Simulation summary

Compound & Space group & Method & Volume [Å³/atom] & experiment \\
\hline
titanium aluminum carbide (Ti₃AlC₂) & P6₃/mmc & RPBE & 13.0 & - \\
Ba₃P₃O₁₀Cl & Pca2₁ & revPBE & 18.1 & volume = 16.64 Å³/atom (293 K, diffraction) \\
intermetallic ZrIr & Pm-3m & BLYP & 18.8 & volume = 18.26 Å³/atom (diffraction) \\
Na₆Si₃OS₈ & P2₁/c & LAK & 21.7 & - \\
barium mercury selenide (BaHgSe₂) & Pmc2₁ & MS2 & 31.2 & volume = 30.76 Å³/atom (153 K, diffraction) \\
monoclinic MoO2 & P21/c & rev-vdW-DF2 & 11.0 & volume = 10.96 Å³/atom (diffraction) \\
Pr₂Te₄O₁₁ & C2/c & BEEF-vdW & 16.6 & volume = 14.89 Å³/atom (diffraction) \\
intermetallic Au₂HfAl & Fm-3m & BEEF-vdW & 18.3 & - \\